DFT-HSE06 gives NaAgI2 in I-42d, #122 a calculated min. direct gap of 3.50 eV.
DFT-r2SCAN predicts that SrMoF6 in Fm-3m has a formation energy from the elements of -3.28 eV per atom.
DFT-r2SCAN predicts that Li2TiO3 in C2/m has a shear modulus of elasticity of 79.9 GPa and a Young's modulus of 196 GPa.
r²SCAN+rVV10 gives rock-salt scandium antimonide in Fm-3m, #225 an atomic volume of 25.1 A^3/atom. Experimentally, it has a volume of 25.14 Å³/atom (diffraction).
r²SCAN+U predicts that Cs3NiO2(O2)2 in C2, #5 has a formation energy from the elements of -1.08 eV per atom.
PBE0 gives HeSiO2 in P-4m2 a calculated VBM–CBM gap of 8.35 eV.
DFT-r2SCAN gives CeFe3Rh12 in I4/mmm a volumetric mass density of 11.26 g/cm^3, a signed distance to the hull of all other phases (positive above) of 54 meV atom⁻¹, an atomization energy per atom of 5.40 eV per atom and a DOS at EF of 0.77 per eV per atom.
r²SCAN+D4 predicts that GaWCl6 in Pm, #6 has a net spin moment of 0.00 μB/atom.
r²SCAN+rVV10 predicts that vacancy-ordered double perovskite cesium platinum iodide has a net spin moment of 0.00 μB/atom.
DFT-r2SCAN gives CaZnN in P4/nmm a net spin moment of 0.00 μB/atom.
DFT-HSE06 gives SrF4 in P4/nmm a calculated min. direct gap of 4.59 eV, a volumetric mass density of 3.41 g/cm^3 and a signed distance to the hull of all other phases (positive above) of 190 meV atom⁻¹.
DFT-r2SCAN predicts that NbSiSe4Br4 in P-1, #2 has a net spin moment of 0.00 μB/atom.
DFT-PBE gives Ru2ZrIn in Fm-3m, #225 an atomic volume of 17.1 A^3/atom.
r²SCAN+U predicts that Li3Co2RuO6 in C2, #5 has an atomic volume of 9.1 A^3/atom.
DFT-PBE gives ZnZrF6 in Fm-3m a shear modulus of elasticity of 29 GPa and a Young's modulus of 78 GPa.
DFT-PBE predicts that NbFe6Ge6 in P6/mmm has a calculated VBM–CBM gap of 0.00 eV.
DFT-r2SCAN gives CaBi3 in Cmcm, #63 a formation energy from the elements of -0.41 eV per atom.
r²SCAN+rVV10 gives KAuTe in P63/mmc a volumetric mass density of 6.64 g/cm^3, an atomization energy per atom of 3.14 eV per atom and a DOS at EF of 0.019 per eV per atom.
DFT-r2SCAN gives KWSbO6 in Cmc21 a net spin moment of 0.00 μB/atom.
DFT-r2SCAN gives CsNaFe2O4 in P21, #4 a largest site-resolved magnetic moment of 3.49 Bohr magnetons, a Js of 0.00 T and an E(lowest non-FM order) − E(FM) of -458 meV per magnetic atom.
DFT-r2SCAN gives CuCdPS4 in Pna21 an atomic volume of 21.3 A^3/atom.
DFT-r2SCAN gives Mo2NH in Imma a B0 of 308 GPa.
DFT-PBE predicts that GdRh3B in Pm-3m, #221 has an atomic volume of 15.0 A^3/atom. As measured, it has a volume of 14.64 Å³/atom (diffraction).
DFT-PBEsol gives YNi4Cd in F-43m, #216 (compare: elements) a V0 (PBEsol) of 13.83 A^3/atom, an E_f (PBEsol) of -0.368 eV per atom and a largest atomic magnetic moment calculated with the PBEsol functional of 0.00 Bohr magnetons.
DFT-PBE gives KHgP in P63/mmc, #194 a formation energy from the elements of -0.31 eV per atom.
DFT-r2SCAN predicts that Hf2Zr3Sb3 in P63/mcm, #193 has a volumetric mass density of 9.30 g/cm^3, a signed distance to the hull of all other phases (positive above) of 4 meV atom⁻¹, an atomization energy per atom of 5.36 eV per atom and a DOS at EF of 0.69 per eV per atom.
DFT-r2SCAN predicts that LiMgSbO4 in Imma has a volumetric mass density of 4.64 g/cm^3, a signed distance to the hull of all other phases (positive above) of 60 meV atom⁻¹ and an atomization energy per atom of 4.58 eV per atom.
r²SCANh predicts that LiZnAl3P4 in P-4m2 has an atomic volume of 18.7 A^3/atom.
r²SCAN+U gives LiVF6 in R-3 a net spin moment of 0.00 μB/atom.
vdW-DF3-opt2 gives InGeSe3 in P-31m, #162 a calculated VBM–CBM gap of 0.39 eV.
r²SCAN+rVV10 predicts that Tl2SiTe3 in P-1, #2 has a volumetric mass density of 6.70 g/cm^3, a signed distance to the hull of all other phases (positive above) of 22 meV atom⁻¹ and an atomization energy per atom of 3.08 eV per atom.
r²SCAN+U predicts that LiFe2F6 in P321, #150 has a calculated VBM–CBM gap of 0.96 eV.